According to r²SCAN+rVV10, HfGeF8 (Cmmm) has a V/N of 11.8 Å^3/atom.
According to r2SCAN, Ni3MoO6 (R3) has a V/N of 10.1 Å^3/atom.
According to r2SCAN, Ba3Cr2MnRu3H18 (Cc) has a V/N of 11.4 Å^3/atom.
According to r2SCAN, LaAgRuO4 (Pmc21) has a V/N of 14.6 Å^3/atom.
According to r2SCAN, Mg2Si (Fm-3m) has a V/N of 21.2 Å^3/atom. As measured, it has a volume of 21.22 Å³/atom (diffraction).
At the r2SCAN level, Co2HfSi (Fm-3m) shows a V/N of 13.0 Å^3/atom.
At the r2SCAN level, SC16 GaAs (Pa-3) shows a V/N of 21.1 Å^3/atom. Experiment gives GaAs (F-43m) a volume of 22.59 Å³/atom (diffraction).
According to r²SCAN+rVV10, Tl2Cd3Te4 (Ibam) has a V/N of 33.4 Å^3/atom.
At the r2SCAN level, Ba2Nb2O5 (P4/nmm) shows a V/N of 15.3 Å^3/atom.
At the rev-vdW-DF2 level, GaSnSe2 (P3m1) shows a V/N of 27.7 Å^3/atom.
According to r²SCAN+rVV10, Bi2Te3 (Immm) has a V/N of 35.9 Å^3/atom. As measured, Bi2Te3 (R-3m) has a volume of 33.87 Å³/atom (diffraction).
At the r2SCAN level, Cd3Fe5Ga4S16 (P1) shows a V/N of 22.2 Å^3/atom.
At the r²SCAN+rVV10 level, Ta4SnAs5 (C2/m) shows a V/N of 18.9 Å^3/atom.
According to r2SCAN, ScRh3O6 (Pca21) has a V/N of 10.6 Å^3/atom.
According to r2SCAN, TaCo4Ge4 (P21/m) has a V/N of 13.4 Å^3/atom.
At the r²SCAN+rVV10 level, MgRu3Sb3 (P2/m) shows a V/N of 18.1 Å^3/atom.
According to r2SCAN, ZnTiN2 (P3m1) has a V/N of 10.6 Å^3/atom.
At the r2SCAN level, Sr4O2(SO4)S (P1) shows a V/N of 18.1 Å^3/atom.
At the r²SCAN+rVV10 level, FeSnSe3 (C222) shows a V/N of 26.4 Å^3/atom.
According to r²SCAN+rVV10, ZrAsF (P4/nmm) has a V/N of 19.6 Å^3/atom.
According to r²SCAN+U, Zn11Fe2O14 (R3m) has a V/N of 11.6 Å^3/atom.
At the r²SCAN0 level, KF (Fm-3m) shows a V/N of 18.6 Å^3/atom. Experimentally, it has a volume of 19.11 Å³/atom (diffraction).
According to r2SCAN, tongbaite (Cr3C2) has a V/N of 8.9 Å^3/atom. In experiments on Cr3C2 (Pnma), the volume is 8.98 Å³/atom (diffraction).
According to r2SCAN, TaCo3B2 (P63/mmc) has a V/N of 9.6 Å^3/atom.
According to r2SCAN, Fe8C (I4/mmm) has a V/N of 11.2 Å^3/atom.
At the rev-vdW-DF2 level, Ta2MoS8 (Pban) shows a V/N of 24.2 Å^3/atom.
At the r²SCAN+rVV10 level, ordered In0.5Al0.5Te (I4/mcm) shows a V/N of 30.3 Å^3/atom.
According to r2SCAN, AuRuO2 (Cmc21) has a V/N of 12.4 Å^3/atom.
According to r2SCAN, SnMoO4 (C2/c) has a V/N of 15.2 Å^3/atom.
According to r²SCAN+U, PdTiO2 (Pmm2) has a V/N of 12.6 Å^3/atom.
At the r2SCAN level, Sn35Si32Bi10 (P3) (no spin) shows a V/N of 29.6 Å^3/atom.
At the r²SCAN+rVV10 level, Ge2TaSe4 (P63/mmc) shows a V/N of 22.4 Å^3/atom.